Simulation summary

With r2SCAN, we obtain for hexagonal TiTe (P-6m2) a density of states within about 0.2 eV of the Fermi level of 0.302 states/eV per atom and a mean Fermi velocity of 2.031 10⁵ m/s.
With PBEsol, we obtain for monoclinic Ag2VPO6 (C2/m) (+1% biaxial strain in the (100) plane) a hole mass (harmonic mean over directions) of 2.638 m_e, an energy relative to the unstrained cell of 1.249 meV/atom and a mean in-plane stress, positive in tension of 1.918 GPa.
With vdW-DF-cx, we obtain for monoclinic TaMnSe5 (P21/m) (spins alternating (010) planes) a net moment of 0.00 μB/atom.
Calculations on CO2 (P42/mnm) (started as P42/mnm) with HSE06+D3 (remark: doubtful: two programs disagree under rVV10) yield a lattice constant a of 4.337 Å.
With PBEsol+SOC, we obtain for tetragonal Gd3S2F4 (I4/mmm) a net moment of 2.24 μB/atom.
Calculations on tetragonal Hf4NbN4 (I4/m) with r2SCAN yield a lattice constant a of 7.035 Å, a lattice constant c of 4.537 Å, a density of 12.76 g/cm³, a mean distance to the nearest neighbour of 2.207 Å, a shortest distance from Hf to its first shell of neighbours of 2.201 Å and a longest distance from Hf to its first shell of neighbours of 2.269 Å.
Calculations on Lu4PAsSb2 (P2/m) with PET-OMAD-S (machine-learned potential) yield a shear modulus (Hill average) of 20.88 GPa, a Young's modulus (Hill average) of 56.11 GPa, a Poisson's ratio (Hill average) of 0.344, a longitudinal speed of sound in a polycrystal of 3.116 km/s, a transverse speed of sound in a polycrystal of 1.520 km/s and an elastic Debye temperature of 176.0 K.
With r2SCAN, we obtain for trigonal Hf2SnS4Te2 (P3m1) (remark: doubtful: it includes the strain energy of another functional's geometry) an energy of formation of -1.13 eV/atom.
With rev-vdW-DF2, we obtain for rhombohedral TaS2 (R-3m) (at 0.5 GPa) a volume of 19.1 Å³/atom. In experiments on TaS2 (Fmm2) at ambient pressure, the volume is 35.06 Å³/atom (diffraction).
With GAM, we obtain for rhombohedral TiGaBr6 (R-3) a volume of 29.9 Å³/atom.
With r2SCAN, we obtain for tetragonal CuSbN2 (I-42d) an elastic constant C44 of 57.21 GPa, a Poisson's ratio (Hill average) of 0.364, a longitudinal speed of sound in a polycrystal of 5.426 km/s, a transverse speed of sound in a polycrystal of 2.512 km/s and an elastic Debye temperature of 355.2 K.
With EAM (force field), we obtain for hexagonal PdCu15 (P-6m2) a lowest optical phonon at the zone centre (negative if imaginary) of 56.21 cm⁻¹.
With HSE06, we obtain for hexagonal FeGa6Ge2 (P-62m) an energy of formation of 0.21 eV/atom.
Calculations on cubic PbZrO3 with PBEsol yield a volume of 14.2 Å³/atom. Experiment gives PbZrO3 (Pbam) a volume of 14.25 Å³/atom (300 K, diffraction).
With PET-OMat-S (machine-learned potential), we obtain for YCuZnGa2 (I4mm) a shear modulus (Hill average) of 34.43 GPa, a Young's modulus (Hill average) of 90.48 GPa, an elastic constant C11 of 118.8 GPa, an elastic constant C12 of 48.48 GPa, an elastic constant C13 of 71.67 GPa and an elastic constant C33 of 110.8 GPa.
Calculations on rhombohedral In2B2Al3As7 (R3m) with r2SCAN yield a volume of 21.9 Å³/atom.
With r²SCAN+D3(BJ), we obtain for orthorhombic AuI (Cmcm) (remark: doubtful: it relaxed to a cell whose proportions differ from the given one's by over 8%) a volume of 33.9 Å³/atom. When AuI (P42/ncm) is measured, the volume is 32.48 Å³/atom (diffraction).
Calculations on tetragonal SmFeGe (P4/nmm) with PET-OMat-S (machine-learned potential) yield an energy of formation of -0.51 eV/atom.
With mBEEF, we obtain for monoclinic GaInAl2N4 (C2/m) a calculated band gap of 2.67 eV.
Calculations on rhombohedral LuOF (R-3m) with r2SCAN yield a volume of 12.4 Å³/atom.
With HSEsol, we obtain for orthorhombic TiRhP (Pnma) a volume of 13.2 Å³/atom.
Calculations on chalcopyrite AgGaS2 (I-42d) with HSE06 yield an onset of strong absorption (10 per μm) of 3.579 eV, a reflectance at 589 nm of 19.48 %, a refractive index at 589 nm of 2.580, an extinction coefficient at 589 nm of 0.001, a refractive index at 193 nm of 2.459 and an extinction coefficient at 193 nm of 1.461. In the lab, AgGaS2 (I-42d) shows a refractive index of 2.4 (chalcopyrite, mid-infrared).
With HSE06+D3(BJ), we obtain for monoclinic C20H14N2S6 (P21/c) a volume of 11.6 Å³/atom. Experimentally, it has a volume of 12.11 Å³/atom (271 K, diffraction).
With SevenNet-0 (machine-learned potential), we obtain for trigonal MgRhF6 (P3) a shear modulus (Hill average) of 20.53 GPa, a Young's modulus (Hill average) of 46.40 GPa, a highest zone-centre vibration of the computed cell of 621.9 cm⁻¹, an energy relative to the R-3 order of 55.39 meV/atom, a Poisson's ratio (Hill average) of 0.130 and a longitudinal speed of sound in a polycrystal of 3.632 km/s.